[HSE06] Sc6WO12 in R-3, +1.8% shear strain between [1-100] and [0001]: lowest zone-center optical phonon frequency (negative if imaginary) = 131.0 cm^-1
[HSE06+D3(BJ)] InAlSe2Te in Cm, biaxially strained by +0.8% in the (001) plane: E_strained − E_unstrained = 1.218 meV per atom, direction-averaged in-plane stress σip (positive for tension) = 0.999 GPa
[PBEsol] Zr4AlC2As in P-6m2, on the lattice of Zr4SnC2As: basal-plane ρe-ph at room temperature = 28.37 μΩ cm, phonon-limited electrical resistivity ρc at room temperature = 84.97 μΩ cm, total EPC strength λ = 0.460, electron mean free path λ (300 K) = 4.541 nm
[PET-MAD-S 1.6+D3(BJ) (machine-learned potential)] trigonal Se in P3121: average volume per atom = 27.5 Å3/atom; vs experiment: volume 27.26 Å³/atom (diffraction)